DFT results

At the r2SCAN meta-GGA level, Be2SbN3 (space group Cmc21) (on the lattice of Be2PN3) (remark: doubtful: two programs disagree under PBEsol) shows a mean distance from the Sb site to its 4 nearest neighbours of 1.926 Å.
At the DFT (PBEsol) level, CaPdBi2O6 (space group No. 146) shows a calculated smallest direct gap of 1.242 eV.
According to MACE-MPA-0 (machine-learned potential), SrAgGe3 (space group No. 107) has a formation energy of -0.29 eV per atom.
According to HSE06+D3(BJ), aluminum monosulfide (AlS) (space group No. 166) has a volume of 20.9 Å³ per atom.
At the HSE06 hybrid DFT level, CsCdAs (space group No. 129) shows a mean electron effective mass of 0.24 electron masses.
At the DFT-LDA level, MnS2 (space group P-3m1) (remark: doubtful; without LO-TO splitting) shows a highest zone-center phonon frequency of 359 cm⁻¹. In the lab, MnS2 (pyrite, Pa-3) shows a highest zone-centre phonon of 480 cm⁻¹ (powder, Raman scattering in diamond anvil cell).
At the LAK level, barium monosilicide (BaSi) (space group No. 63) shows a density of states within about 0.2 eV of the Fermi level of 0.195 states/eV per atom.
According to r2SCAN meta-GGA, RbCs2NbO4 (space group No. 121) has a hole mass (harmonic mean over directions) of 2.240 m_e, a shear modulus (Hill average) of 5.21 GPa, a Young's modulus (Hill average) of 14.74 GPa, an elastic constant C11 of 35.09 GPa and an elastic constant C12 of 23.26 GPa.
At the HSE06 hybrid DFT level, RuZnGaAl (space group F-43m) shows a volume of 13.9 Å³ per atom.
According to DFT (PBEsol), ZrCu4Sn (space group No. 216) (remark: doubtful: the cell is unstable against strain in DFT) has an elastic constant C11 of 109.8 GPa, an elastic constant C12 of 149.6 GPa and an elastic constant C44 of 23.98 GPa.
At the evGW0@PBEsol level, c-indium sesquioxide (-1.2% (001) biaxial strain) shows a calculated smallest direct gap of 1.952 eV. Experiment gives unstrained In2O3 (cubic, Ia-3) a band gap of 2.8 eV.
According to DFT-LDA, SrPb2Bi (space group No. 123) (+0.8% (110) biaxial strain) (remark: doubtful) has a density of states within about 0.2 eV of the Fermi level of 0.559 states/eV per atom.
At the MACE-MPA-0 (machine-learned potential) level, Sr2Cu2CdO2S2 (space group No. 139) shows a bulk modulus of 64 GPa.
At the MACE-MPA-0 (machine-learned potential) level, W4Cu (space group No. 139) shows a bulk modulus of 265 GPa.
At the HSE12 level, Zn2Ga2O5 (space group R3m) (on the lattice of Cd2Ga2O5) shows a calculated band gap of 2.81 eV.
According to r2SCAN meta-GGA, zinc-blende aluminum arsenide (space group No. 216) (+1.5% (001) biaxial strain) has a density of 3.645 g/cm³, a mean distance to the nearest neighbour of 2.471 Å, a shortest distance from As to its first shell of neighbours of 2.471 Å, a longest distance from As to its first shell of neighbours of 2.471 Å and a strain normal to the (001) plane of -1.453 %. Experimentally, unstrained AlAs (F-43m) has a density of 3.79 g/cm³ (298 K).
According to PET-OMAD-S (machine-learned potential), Sr4PN3 (space group Cm) has a formation energy of -0.69 eV per atom.
According to vdW-DF-cx, IrSnSe4 (space group No. 12) has a formation energy of -0.30 eV per atom.
At the DFT (PBEsol) level, Rb2KInI2Br2 (space group No. 10) (remark: doubtful) shows a mean electron effective mass of 0.48 electron masses.
According to PET-MAD-S 1.6 (machine-learned potential), RaCd2P2 (space group P-3m1) (remark: without LO-TO splitting) has a highest zone-center phonon frequency of 286 cm⁻¹.
According to r2SCAN meta-GGA, Zr3SSe3Te2 (space group No. 156) has a density of states within about 0.2 eV of the Fermi level of 0.170 states/eV per atom.
According to DFT (PBEsol), Pd5Zn (space group Cmmm) (remark: without LO-TO splitting) has a highest zone-center phonon frequency of 226 cm⁻¹.
According to PET-OMat-S (machine-learned potential), ordered LiIn0.5Ga0.5SeTe (space group No. 5) (remark: without LO-TO splitting) has a highest zone-center phonon frequency of 317 cm⁻¹.
According to HSE06 hybrid DFT, Rb2AsBr5 (space group No. 107) has a calculated band gap of 3.40 eV.